DFT results

Q: What does r²SCAN+rVV10 give for Pb4Sb2Te7 [R-3m]?
A: The shear modulus μ is 23 GPa and the E is 57 GPa.

Task: estimate the r2SCAN result for the (101̄1) facet of trigonal thallium vanadium oxide (Tl₃V₅O₁₄) [P31m] (remark: may be polar).
Answer: surface energy σ 0.45 J m-2

Q: What does r²SCAN+rVV10 give for the (001) facet of monoclinic CuTe₂I [P2₁/c]?
A: The surface energy σ is 0.17 J m-2.

Task: estimate the HSE06+D3 result for monoclinic barium tin chloride (BaSn₂Cl₆) [C2/m].
Answer: net magnetic moment μ 0.00 μ_B/atom

Task: estimate the LDA result for WSi [P4/nmm] (compare: mixture).
Answer: LDA equilibrium volume 13.67 Å³/atom and LDA formation energy -0.333 eV per atom

Task: estimate the r2SCAN result for orthorhombic Ca-Pt compound CaPt [Cmcm].
Answer: net magnetic moment μ 0.00 μ_B/atom

Task: estimate the r²SCAN+rVV10 result for triclinic niobium selenide (NbSe₅) [P1̄].
Answer: net magnetic moment μ 0.00 μ_B/atom

Task: estimate the r²SCAN+rVV10 result for the (100) facet of cubic Sc [Fm3̄m].
Answer: surface energy σ 1.28 J m-2

Q: What does band alignment in G0W0 (on r²SCAN's bands) give for the (10-10) surface of InGeTe3 [P-31m] (atoms: as cut)?
A: The G0W0 ionization potential is 5.58 eV and the EA (G0W0) is 4.43 eV.

Task: estimate the a hybrid's calculation of manganese's light (HSE06 ΔSCF on r²SCAN+U's structure, scaled to measurement) result for double perovskite Ba₂MgWO₆ [Fm3̄m].
Answer: photon energy of Mn(II) emission 1.708 eV

Q: What does HSE06 give for rhombohedral sodium tantalum oxide (NaTaO₃) [R3c]?
A: The calculated E_gap is 4.42 eV.
As measured, NaTaO3 (perovskite, Pnma) has a band gap of 3.96 eV.

Task: estimate the r2SCAN result for orthorhombic BaAg₂GeTe₄ [I222].
Answer: calculated E_gap 0.00 eV

Q: What does r²SCAN+U give for the neutral Mn vacancy in tetragonal barium yttrium manganese oxide (Ba₅Y₈Mn₄O₂₁) [I4/m] (Mn-rich chemical potentials)?
A: The E_f is 1.69 eV.

Q: What does r2SCAN give for tetragonal Ta-Co compound Ta₂Co [I4/mcm]?
A: The average volume per atom is 15.3 Å³/atom.
In experiments on it, the volume is 15.49 Å³/atom (diffraction).

Task: estimate the r2SCAN result for the (001) facet of monoclinic barium yttrium fluoride (BaY₂F₈) [C2/m].
Answer: surface energy σ 0.62 J m-2

Task: estimate the r2SCAN result for Fe2Ni5Ga [P4/mmm].
Answer: compression modulus 196 GPa

Q: What does the study of adsorption in BEEF-vdW (on RPBE's structures) give for the (001) facet of tetragonal Ca-Zr-Ir compound CaZr₂Ir₂ [I4/mmm]?
A: The BEEF-vdW error estimate for E_ads(H) is 0.06 eV.

Q: What does r2SCAN give for Ga2Ge2O7 [C2/c]?
A: The ρ is 4.95 g cm⁻³, the E_hull (compound itself excluded from the hull) is 44 meV/atom and the energy of cohesion is 4.89 eV per atom.

Q: What does HSE06 give for orthorhombic sodium barium silicide (Na₂BaSi₄) [Ima2]?
A: The net magnetic moment μ is 0.00 μ_B/atom.

Q: What does HSE06 give for orthorhombic Sr₂SiS₄ [Pnma]?
A: The calculated lowest direct bandgap is 4.15 eV and the calculated fundamental gap including spin–orbit effects is 4.14 eV.
As measured, Sr2SiS4 (monoclinic P21/m) has a band gap of 4.35 eV (powder, diffuse reflectance).

Task: estimate the HSE06 result for orthorhombic CdSiAsP [I2₁2₁2₁].
Answer: calculated lowest direct bandgap 1.83 eV

Q: What does r²SCAN+rVV10 give for monoclinic barium zinc oxide (Ba₆Zn₂O) [P2₁/c]?
A: The elongation of the Wulff shape is 1.03, the Wulff shape flatness is 1.05, the fraction of the Wulff shape covered by the predominant {hkl} family is 15 %, the mean surface energy of the equilibrium morphology is 0.456 J m-2, the formation energy E_f of 5 nm NPs is -0.540 eV per atom and the Wulff crystal sphericity is 0.96.

Task: estimate the RPBE result for L12 TiCo3 [Pm-3m] (compare: mixture).
Answer: RPBE equilibrium volume 12.04 Å³/atom, formation energy computed using the RPBE functional -0.237 eV per atom and maximum atomic moment m_max at the RPBE level 1.16 μB
When it is measured, the volume is 11.80 Å³/atom (diffraction).

Task: estimate the DD-RSH-CAM with spin-orbit coupling result for orthorhombic La(CN₂)F [Cmcm].
Answer: calculated E_gap 5.02 eV